Simulation summary

When S [C2/m] is calculated with BEEF-vdW, the lowest optical phonon frequency at Γ (imaginary shown as negative) is -75.39 cm-1. We ran SCAN on GeMnRhTi [F-43m, no. 216] and found that its ΔHf is -0.7 eV atom⁻¹. We ran r2SCAN+D3(BJ)-ATM on CaO3SSr3 [Amm2, no. 38] and found that its theoretical electronic band gap is 3.1 eV. When Hg2Zn3S5 [R3m] is calculated with LDA, the effective mass of electrons is 0.08 m_0. When ordered AlAs0.6Sb0.4 [Imm2, no. 44] (+2% biaxial strain in the (001) plane) is calculated with SCAN, the theoretical smallest direct gap is 1.004 eV. We ran PBEsol on CaGa2Se2Te2 [Cccm, no. 66] (remark: doubtful) and found that its total (electronic + ionic) dielectric constant is 16. We ran rVV10 on CuPd2Y3 [P4/mmm, no. 123] (remark: doubtful: it includes the strain energy of another functional's geometry) and found that its ΔHf is -0.7 eV atom⁻¹. We ran PBEsol on AgAu4Ba2Cd2Zn [C222, no. 21] and found that its compression modulus is 64 GPa. Experimentally, Br4K2Pd (P4/mmm) has an optical gap of 1.82 eV (single crystal, 8 K, optical absorption). When Br4K2Pd [I4/mmm, no. 139] is calculated with PBEsol, the theoretical electronic band gap is 1.3 eV. When CuTiW [P4/nmm, no. 129] is calculated with LDA, the density of states N(E) averaged over approximately EF ± 0.2 eV is 0.537 states/eV per atom. We ran vdW-DF-cx on LiSc8ZnZr2 [I4/mmm, no. 139] and found that its density of states N(E) averaged over approximately EF ± 0.4 eV is 1.415 states/eV per atom. When α′-Ag3In [Pm-3m, no. 221] (-0.5% uniaxial strain along [111]) is calculated with r²SCAN, the density of states N(E) averaged over approximately EF ± 0.2 eV is 0.290 states/eV per atom and the mean carrier speed at the Fermi energy is 12.69 10⁵ m/s. When PtSe2Te2Zr [P3m1, no. 156] is calculated with rVV10, the density of states N(E) averaged over approximately EF ± 0.2 eV is 0.235 states/eV per atom, the modulus of rigidity (Hill average) is 23.43 GPa, the aggregate Young's modulus Y (VRH) is 58.54 GPa, the elastic tensor component C11 is 106.4 GPa, the elastic tensor component C12 is 31.37 GPa and the elastic tensor component C13 is 19.64 GPa. We ran HSE06 on Mg4SbSn [P4/mmm, no. 123] (remark: without LO-TO splitting) and found that its top zone-centre optical mode is 227 cm-1. We ran vdW-DF-C09 on ordered Sn0.125Ge0.25Si0.625 [I-42m, no. 121] and found that its theoretical electronic band gap is 0.5 eV. We ran HSEsol on AsCdPd5 [P4/mmm, no. 123] and found that its lowest optical phonon frequency at Γ (imaginary shown as negative) is 87.53 cm-1. When AlBInP3 [Cm, no. 8] is calculated with PBEsol, the longitudinal wave velocity of the polycrystalline aggregate is 6.712 km/s, the transverse sound velocity vt of the polycrystalline aggregate is 3.819 km/s and the Debye temperature from elastic wave velocities is 478.8 K. When unstrained AlCV2 (MAX phase, P63/mmc) is measured, the band gap is 0 eV (a metal, no gap). When AlCV2 MAX phase (-1% biaxial strain in the (11-20) plane) is calculated with r²SCAN, the theoretical electronic band gap is 0.0 eV. When Mg3Pt4Zr [Im-3m, no. 229] is calculated with PET-OMat-S (machine-learned potential) (remark: without LO-TO splitting), the top zone-centre optical mode is 282 cm-1. We ran AM05 on GeLa2PtSi2 [Pmm2, no. 25] (remark: doubtful: it includes the strain energy of another functional's geometry) and found that its E_mix (ref. La2PtGe3 and La2PtSi3, both Pmm2) is -11.35 meV per atom. We ran r²SCAN on Al3In3NP5 [P3m1, no. 156] (at 1.5 GPa) and found that its volumetric strain is -1.684 %. We ran r2SCAN+SOC on IrPd [P4/mmm, no. 123] and found that its theoretical electronic band gap is 0.0 eV. We ran HSE06+BSE on C2CuRb [P42/mmc, no. 131] and found that its binding energy Eb of the lowest-energy direct exciton is 0.974 eV and its lowest optically allowed excitonic transition energy is 2.370 eV. When BiHf2SbZn2 [Imma, no. 74] is calculated with PET-OMAD-S (machine-learned potential), the transverse sound velocity vt of the polycrystalline aggregate is 1.897 km/s and the Debye temperature from elastic wave velocities is 227.8 K.